formula	symmetry	theory	remark	energy of formation [eV per atom]	measured
CaAg3Zn2	No. 65	hybrid DFT (HSE06)	-	-0.21	-
CaLa2Te3	No. 164	rMS-RPBEl	-	-1.64	-
full-Heusler TiFe2Ge	No. 225	RPA@r²SCAN	-	-0.43	-
In2Al3N4As	R3m	hybrid DFT (HSE06)	-	-0.62	-
BaSnF6	No. 166	revTPSS	doubtful: it includes the strain energy of another functional's geometry	-3.11	-
ScPt2Zn	I4/mmm	optB86b-vdW	doubtful: it includes the strain energy of another functional's geometry	-0.99	-
ZrAgGa	No. 12	BEEF-vdW	-	-0.26	-
Cd2Hg2Se3Te	No. 156	hybrid DFT (HSE06)	-	-0.49	-
B4PAsSb2	No. 38	DFT (r2SCAN)	-	0.12	-
Ti3Ir2NiSi3	P-62m	DFT (r2SCAN)	-	-0.80	-
Ti4In2CO	No. 164	DFT-PBEsol	-	-1.10	-
NbC	No. 63	RPA@r²SCAN	-	-0.26	NbC (Fm-3m): formation enthalpy = -141 kJ/mol